DFT results

PBE+D3(BJ) run on Mo4S5Se3 (P3m1), +2% biaxial strain in the (0001) plane, other dimensions held finished: energy difference ΔE with respect to the unstrained lattice = 11.44 meV atom⁻¹, direction-averaged in-plane stress σip (positive for tension) = 4.845 GPa
DFT-PBE run on Zr3AlN (Cmcm), -1.5% biaxial strain in the (001) plane, other dimensions held finished: nearest-neighbor distance averaged over all atoms = 2.377 angstrom, minimum distance from N to its nearest neighbors = 2.241 angstrom, distance from nitrogen to the furthest atom in its first coordination sphere = 2.308 angstrom
DFT (r2SCAN) run on monoclinic SnHfSr2O6 (C2/m) finished: cell length a = 9.943 angstrom, lattice constant b = 5.755 angstrom, lattice parameter c = 5.781 angstrom, density ρ = 7.008 g/cm³, nearest-neighbor distance averaged over all atoms = 2.151 angstrom, conventional unit cell angle β = 125.5 °
DFT-PBE run on In5AlAs6 (Cm), -3% uniaxial strain along [100] finished: energy difference ΔE with respect to the unstrained lattice = 6.294 meV atom⁻¹, stress along the uniaxial loading direction (positive for tension) = -2.378 GPa
GFN1-xTB (tight binding) run on SnSi2Ge3 (I-4m2), -1.5% biaxial strain in the (001) plane (remark: without LO-TO splitting) finished: highest-frequency Γ mode without LO–TO splitting = 350 1/cm
DFT-PBE run on monoclinic Al3InZn2O8 (Cm), uniaxial [100] strain of +2%, laterally clamped finished: nearest-neighbor distance averaged over all atoms = 1.944 angstrom, minimum distance from O to its nearest neighbors = 1.828 angstrom, distance from oxygen to the furthest atom in its first coordination sphere = 2.236 angstrom
PET-OMat-S+D3(BJ) (machine-learned potential) run on VCl2I2 (Cmmm) finished: heat of formation = -1.04 eV per atom
DFT-PBE run on tetragonal Zn2Co3Fe3C2 (P4mm) (remark: doubtful: it includes the strain energy of another functional's geometry) finished: heat of formation = 0.00 eV per atom
DFT-PBEsol run on orthorhombic GeSiCSn (Pmn21) finished: distance from carbon to the furthest atom in its first coordination sphere = 1.879 angstrom
PBE0 run on LaLuF6 (P2/m) finished: theoretical energy gap = 9.78 eV
DFT (LDA) run on CsTlPtCl3Br3 (R3m) finished: volume per atom = 27.0 Å³/atom
DFT-PBE run on alpha-Ga2O3 (R-3c) finished: volume per atom = 10.2 Å³/atom; vs experiment: Ga2O3 (C2/m): volume 10.44 Å³/atom (273 K, diffraction)
PBE+D3(BJ) run on trigonal Zr2SSeTe2 (P3m1), +2% uniaxial strain parallel to [1-100] finished: volume per atom = 26.3 Å³/atom
MACE-MPA-0 (machine-learned potential) run on tetragonal RuTiSr2O6 (I4/m) finished: elastic constant C11 = 236.1 GPa, elastic constant C12 = 107.1 GPa, elastic constant C13 = 117.5 GPa, elastic constant C33 = 257.6 GPa, elastic constant C44 = -97.97 GPa
DFT (r2SCAN) run on hexagonal Cu4Hf3As2 (P-62m) finished: density ρ = 11.33 g/cm³, nearest-neighbor distance averaged over all atoms = 2.519 angstrom, cell length a = 6.319 angstrom, lattice parameter c = 3.982 angstrom, average of the 9 shortest interatomic distances from the As site = 2.659 angstrom
DFT-PBE run on FeCu5Ga3Sn (Cmcm) finished: volume per atom = 15.0 Å³/atom